Calculated properties

Calculations on Cs4RhO4 (C2/m) with SevenNet-l3i5 (machine-learned potential) yield a cell volume per atom of 25 Å³/atom.
With PBEsol, we obtain for Cu1 F3 Tl1 (I4/mcm) a cell volume per atom of 14 Å³/atom.
Calculations on Al3 Nb2 Ru1 (P63/mmc) with PET-MAD-S 1.6 (machine-learned potential) yield a cell volume per atom of 15 Å³/atom.
Calculations on Al3 Cu7 (C2/m) with PET-OMat-S (machine-learned potential) yield a cell volume per atom of 13 Å³/atom.
With PBEsol, we obtain for Pd12 V1 W2 (I4/m) a cell volume per atom of 14 Å³/atom.
With r²SCAN, we obtain for Y5Sc3C2N2S4 (Cm) a cell volume per atom of 17 Å³/atom.
With rev-vdW-DF2, we obtain for Hf1 S8 Sn3 (Cm) a cell volume per atom of 23 Å³/atom.
Calculations on BaCaTe2 (P4/mmm) with PBEsol yield a cell volume per atom of 37 Å³/atom.
With r2SCAN+SOC, we obtain for L12 YbIn3 a cell volume per atom of 24 Å³/atom. When it is measured, the volume is 24.60 Å³/atom (diffraction).
Calculations on Mn4PSb2As (Pm) with PBEsol yield a cell volume per atom of 15 Å³/atom.
Calculations on Ag4 Cu3 Pt1 (C2/m) with PBEsol yield a cell volume per atom of 15 Å³/atom.
With LAK, we obtain for Ba2 Se1 Sr2 Te3 (Cmmm) a cell volume per atom of 41 Å³/atom.
Calculations on KAt (Fm-3m) with PET-MAD-S 1.6 (machine-learned potential) yield a cell volume per atom of 50 Å³/atom.
With PBEsol, we obtain for CaSb (P63/mmc) a cell volume per atom of 32 Å³/atom.
With PET-OMAD-S (machine-learned potential), we obtain for Cd2 P3 Sr2 (C2/m) a cell volume per atom of 24 Å³/atom.
Calculations on Ag12 Al1 Ga1 In2 (I4/mmm) with PET-MAD-S 1.6 (machine-learned potential) yield a cell volume per atom of 18 Å³/atom.
Calculations on Fe2 Nb4 Ni1 Pt1 Sn4 (I-4) with PBEsol yield a cell volume per atom of 18 Å³/atom.
With MACE-MPA-0 (machine-learned potential), we obtain for gamma′-TiNi3 a cell volume per atom of 12 Å³/atom. As measured, TiNi3 (P63/mmc) has a volume of 11.67 Å³/atom (diffraction).
With PBEsol, we obtain for CuAl6 (Fmmm) a cell volume per atom of 15 Å³/atom.
With PBEsol, we obtain for B2 C1 Co1 Rh1 Y1 (I-4m2) a cell volume per atom of 11 Å³/atom.
Calculations on Ca2Pd2Sn3Ge (Cm) with PET-MAD-S 1.6 (machine-learned potential) yield a cell volume per atom of 22 Å³/atom.
Calculations on tetragonal double perovskite Ba2HoTaO6 with CHGNet 0.3.0 (machine-learned potential) (remark: doubtful) yield a cell volume per atom of 15 Å³/atom.
Calculations on Sc2PS (Pmmn) with HSE06 yield a cell volume per atom of 18 Å³/atom.
With PET-OMAD-S (machine-learned potential), we obtain for Ge1 Mo1 Si1 Ta2 Zr1 (C2) a cell volume per atom of 16 Å³/atom.
With MACE-MPA-0 (machine-learned potential), we obtain for Al1 N1 Zr3 (Cmcm) a cell volume per atom of 17 Å³/atom.
With SOGGA, we obtain for Ba1 Mo1 O6 W1 (P312) a cell volume per atom of 15 Å³/atom.
With PBEsol, we obtain for Ag7Cu2 (C2/m) a cell volume per atom of 15 Å³/atom.
With rev-vdW-DF2, we obtain for Nb1 S8 Zr3 (R-3m) a cell volume per atom of 22 Å³/atom.
With r²SCAN, we obtain for Ag1 Hf2 Li1 Sc2 Se8 (Imm2) a cell volume per atom of 25 Å³/atom.
Calculations on Ba1 Mo1 O6 Sb1 (P312) with PBEsol yield a cell volume per atom of 15 Å³/atom.
Calculations on Rb2NbBr2I4 (C2/m) with PET-MAD-S 1.6 (machine-learned potential) yield a cell volume per atom of 39 Å³/atom.
With PBEsol, we obtain for HfTi5Ni4Zn2 (I4/mmm) a cell volume per atom of 14 Å³/atom.